At the HSE level, triclinic Li$_2$CaMgBr$_4$Cl$_2$ (space group P1) (-2% uniaxial strain along [010]) shows a calculated band gap of 5.92 eV.
According to HSE06+D3(BJ), HfPtSe3Te (space group P3m1) (+0.75% biaxial strain in the (0001) plane) has a calculated band gap of 0.00 eV.
According to PBEsol+DMFT, tetragonal ZrTiNi (space group P4/nmm) (on the lattice of ZrTiPd) has a calculated band gap of 0.00 eV.
At the r²SCAN level, tetragonal NbRh$_2$Hg (space group I4/mmm) shows a calculated band gap of 0.00 eV.
According to HISS, tetragonal TiAuZn (space group P4mm) has a calculated band gap of 0.00 eV.
At the HSE level, rhombohedral HgMg$_5$S$_4$Te$_2$ (space group R3) shows a calculated band gap of 2.21 eV.
According to r2SCAN+SOC, orthorhombic Ag$_2$ZnSiS$_2$Se$_2$ (space group Fmm2) has a calculated band gap of 0.99 eV.
According to HSE, tetragonal ThNBr (space group P4/nmm) (remark: doubtful: it relaxed to a cell whose proportions differ from the given one's by over 8%) has a calculated band gap of 3.90 eV.
At the LDA (VWN) level, monoclinic TaRe$_3$ (space group P2/m) shows a calculated band gap of 0.00 eV.
At the HSE12s level, VZrTa2Ge2 (space group I4mm) shows a calculated band gap of 0.00 eV.
According to B3PW91, trigonal SrNiSeO$_6$ (space group P312) (at 2 GPa) has a calculated band gap of 3.35 eV.
According to DD-RSH-CAM, tetragonal AlBN$_2$ (space group P$\bar{4}$m2) (at 5 GPa) has a calculated band gap of 5.27 eV.
At the HSE level, monoclinic Li$_4$AuI$_2$Cl (space group P2/m) shows a calculated band gap of 2.24 eV.
According to GGA-PBEsol, CaHfO3 (space group R3c) has a calculated band gap of 4.72 eV.
At the r2SCAN+D3(BJ) level, Mg6Tl2N (space group Fm-3m) shows a calculated band gap of 0.00 eV.
At the HISS level, tetragonal Hf$_5$Hg (space group P4/mmm) shows a calculated band gap of 0.00 eV.
At the HSE level, cubic NiCu$_4$Sn (space group F$\bar{4}$3m) shows a calculated band gap of 0.00 eV.
At the HSE level, rhombohedral perovskite LaCuO$_3$ shows a calculated band gap of 0.00 eV.
Experiment gives KSnAs (P63mc) an optical gap of 0.65 eV (from a Tauc plot for an indirect gap, at an unstated temperature, by diffuse reflectance). At the GGA-PBEsol level, rhombohedral KSnAs (space group R3m) shows a calculated band gap of 0.56 eV.
At the HISS level, tetragonal Sr$_2$Au$_2$CoO$_2$S$_2$ (space group I4/mmm) (remark: doubtful) shows a calculated band gap of 0.31 eV.
At the DFT-LDA level, tetragonal Li$_3$NbO$_4$ (space group I4/mmm) (+0.75% biaxial strain in the (110) plane) shows a calculated band gap of 1.09 eV.
According to revPBE0, rhombohedral MgGeS$_2$ (space group R$\bar{3}$m) has a calculated band gap of 2.22 eV.
According to GGA-PBEsol, monoclinic RhCuTe$_4$ (space group P2/m) (-1.6% uniaxial strain along [100]) has a calculated band gap of 0.00 eV.
According to DSH, monoclinic ordered In$_{0.75}$Ga$_{0.25}$P$_{0.75}$As$_{0.25}$ (space group Cm) (+2.4% biaxial strain in the (001) plane) has a calculated band gap of 0.92 eV.
At the r²SCAN level, orthorhombic YRhC$_2$ (space group Amm2) (-1% uniaxial strain along [010]) shows a calculated band gap of 0.00 eV.
According to GGA-PBEsol, rhombohedral Sc$_2$GeTe (space group R$\bar{3}$m) has a calculated band gap of 0.00 eV.
According to HSE, trigonal In$_2$Al$_4$N$_3$As$_3$ (space group P3m1) (on the lattice of In2Al4N3P3) has a calculated band gap of 0.00 eV.
According to SCAN, Ga2NAs (space group P3m1) (-0.5% biaxial strain in the (0001) plane) has a calculated band gap of 0.00 eV.
Measurements on LaScO3 (Pnma) find a band gap of 6.0 eV (onset of optical conductivity). At the DD-PBE0+SOC level, hexagonal LaScO$_3$ (space group P$\bar{6}$m2) shows a calculated band gap of 3.82 eV.
According to rVV10, orthorhombic SrAu$_2$AgGe (space group Imm2) has a calculated band gap of 0.00 eV.
According to GGA-PBEsol, orthorhombic Pb$_2$NiN$_2$ (space group Fmmm) (remark: doubtful: it relaxed to a cell whose proportions differ from the given one's by over 8%) has a calculated band gap of 0.00 eV.
At the DD-RSH-CAM level, RbBrF2 (space group P63/mmc) shows a calculated band gap of 8.04 eV.